Calculated properties

We ran rVV10 on HfTi2VSe8 [P2/m] and found that its volume is 22.9 Å³ per atom.
We ran DFT-HSE06 on ordered Mg<sub>0.2</sub>Zn<sub>0.8</sub>O [Immm, orthorhombic] and found that its volume is 9.7 Å³ per atom.
We ran SevenNet-l3i5 (machine-learned potential) on LaCuGa6 [P4/mmm] and found that its volume is 19.1 Å³ per atom.
When ZrNi2Cu [I4/mmm] is calculated with r²SCAN+rVV10, the volume is 13.1 Å³ per atom.
We ran DFT-PBEsol on BaFe<sub>2</sub>Si<sub>2</sub> [I4/mmm, tetragonal] and found that its volume is 18.3 Å³ per atom.
We ran DFT-PBEsol on Hg6SeSTe4 [Cm, No. 8] and found that its volume is 32.0 Å³ per atom.
When ordered Mg<sub>0.4</sub>Hg<sub>0.6</sub>S<sub>0.8</sub>Se<sub>0.2</sub> [I-4m2, tetragonal] is calculated with DFT-HSE06, the volume is 25.4 Å³ per atom.
We ran PET-OMAD-S (machine-learned potential) on Hf4Zr3Ti3Rh2 [R-3m] and found that its volume is 19.0 Å³ per atom.
When CsKSiF<sub>6</sub> [F-43m, cubic] is calculated with DFT (LDA), the volume is 16.1 Å³ per atom.
When Ta<sub>2</sub>Co<sub>5</sub>NiAl<sub>4</sub> [I4/mmm, tetragonal] is calculated with N12, the volume is 12.1 Å³ per atom.
When Ag<sub>2</sub>SnSeTe<sub>2</sub> [Cmc2<sub>1</sub>, orthorhombic] is calculated with DFT-r2SCAN, the volume is 31.6 Å³ per atom.
When W<sub>8</sub>Cr [I4/mmm, tetragonal] is calculated with r²SCAN+rVV10, the volume is 15.4 Å³ per atom.
We ran DFT-PBEsol on Fe<sub>2</sub>Ni<sub>5</sub> [C2/c, monoclinic] and found that its volume is 10.6 Å³ per atom.
When Cr<sub>6</sub>IrRh [Pm-3, cubic] is calculated with DFT-PBEsol, the volume is 12.0 Å³ per atom.
We ran PET-OMat-S (machine-learned potential) on PtAu<sub>5</sub>Ag<sub>4</sub> [P4/mmm, tetragonal] and found that its volume is 17.5 Å³ per atom.
We ran DFT-PBEsol on Sr4Mg4Ga3Sn [Pm] and found that its volume is 27.1 Å³ per atom.
When Al<sub>2</sub>Ga<sub>4</sub>NP<sub>3</sub>As<sub>2</sub> [Pm, monoclinic] is calculated with PET-MAD-S 1.6 (machine-learned potential), the volume is 19.4 Å³ per atom.
We ran PET-OMat-S (machine-learned potential) on Co<sub>2</sub>PtNi<sub>2</sub> [R-3m, rhombohedral] and found that its volume is 12.1 Å³ per atom.
When ZrNbTe4 [C2/m] is calculated with r²SCAN+D3(BJ), the volume is 28.5 Å³ per atom.
We ran MACE-MPA-0 (machine-learned potential) on ScSi [P21/m] and found that its volume is 18.0 Å³ per atom.
We ran r²SCAN+rVV10 on Pd<sub>4</sub>NiIn<sub>5</sub> [P4/mmm, tetragonal] and found that its volume is 16.8 Å³ per atom.
We ran PET-OMat-S (machine-learned potential) on TiMnRhGe [F-43m] and found that its volume is 13.4 Å³ per atom.
We ran PET-MAD-S 1.6 (machine-learned potential) on AgGaTe2 [R3m] and found that its volume is 31.4 Å³ per atom. In experiments on AgGaTe2 (I-42d), the volume is 29.51 Å³/atom (diffraction).
We ran DFT-r2SCAN on CaMgAu<sub>2</sub> [P4/mmm, tetragonal] and found that its volume is 20.4 Å³ per atom.
When ordered MgGa<sub>0.5</sub>Al<sub>0.5</sub>InO<sub>4</sub> [Cm, monoclinic] is calculated with DFT-HSE06, the volume is 11.2 Å³ per atom.
We ran PET-OMat-S (machine-learned potential) on Hf<sub>2</sub>TiSi<sub>2</sub> [P4/mbm, tetragonal] and found that its volume is 17.3 Å³ per atom.
We ran PET-OMat-S (machine-learned potential) on Cu<sub>2</sub>SnS<sub>3</sub> [Fdd2, orthorhombic] and found that its volume is 20.4 Å³ per atom. Experimentally, Cu2SnS3 (Cc) has a volume of 20.11 Å³/atom (diffraction).
When ordered Mg<sub>0.5</sub>Zn<sub>0.25</sub>Hg<sub>0.25</sub>SiAs<sub>2</sub> [Pm, monoclinic] is calculated with SevenNet-0 (machine-learned potential), the volume is 24.4 Å³ per atom.
When Ag<sub>2</sub>AuSn [Cmcm, orthorhombic] is calculated with DFT-HSE06, the volume is 19.6 Å³ per atom.
We ran DFT-PBEsol on ZrNiPt7 [Fmm2] and found that its volume is 14.9 Å³ per atom.
When Ti<sub>4</sub>FeNi [Cmmm, orthorhombic] is calculated with DFT-r2SCAN, the volume is 14.2 Å³ per atom.
When Ba<sub>2</sub>MgF<sub>6</sub> [I4/mmm, tetragonal] is calculated with DFT-r2SCAN, the volume is 14.8 Å³ per atom.